DFT results

Q: What does HSE06 give for Se substituting for O (4-fold site) in La2MoO6 (I41/acd) (1 in 24)?
A: The calculated largest gap near EF is 2.590 eV and the calculated occupied-unoccupied gap is 2.590 eV.
In experiments on La2MoO6 (I41/acd), the optical gap is 3.65 eV (at an unstated temperature, by reflection spectroscopy, on a powder).

Q: What does PBEsol give for keatite (SiO2) (P43212)?
A: The calculated largest gap near EF is 5.629 eV and the calculated occupied-unoccupied gap is 5.629 eV.
In the lab, SiO2 (phase not stated) shows a band gap of 9.0 eV (300 K).

Task: estimate the HSE06 result for the neutral Vac_O defect (4-fold site) in barium metatantalate (BaTa₂O₆) (P4/mmm) (36-site supercell) (remark: doubtful: the moment doesn't fit the electron count, so bands are partly filled on this k-mesh).
Answer: calculated largest gap near EF 2.135 eV, calculated occupied-unoccupied gap 0.000 eV, M_tot per cell 1 Bohr magnetons and maximum site-projected spin moment 0.073 Bohr magnetons
In the lab, undoped BaTa2O6 (orthorhombic) shows a band gap of 4.1 eV.

Q: What does r2SCAN give for the neutral Vac_Sc defect (site 2 of 2) in Sc₄YN₅ (C2/m) (30-site supercell) (remark: doubtful: the moment doesn't fit the electron count, so bands are partly filled on this k-mesh)?
A: The calculated largest gap near EF is 0.825 eV and the calculated occupied-unoccupied gap is 0.000 eV.

Q: What does revPBE0 give for the Br_Cl defect in OsK₂O₂Cl₄ (I4/mmm) (1 out of 16)?
A: The calculated largest gap near EF is 4.177 eV and the calculated occupied-unoccupied gap is 4.177 eV.

Q: What does PBEsol give for Ge substituting for P in Ag3PO4 (R3c) (1 in 8)?
A: The calculated largest gap near EF is 0.623 eV and the calculated occupied-unoccupied gap is 0.000 eV.

Task: estimate the HSE06 result for the Cl_F defect (site 1 of 3) in SnF₃ (C2/c) (1 out of 36).
Answer: calculated largest gap near EF 4.077 eV and calculated occupied-unoccupied gap 4.077 eV

Q: What does PBEsol give for TlO₄Br (Pnma)?
A: The calculated largest gap near EF is 2.748 eV and the calculated occupied-unoccupied gap is 2.748 eV.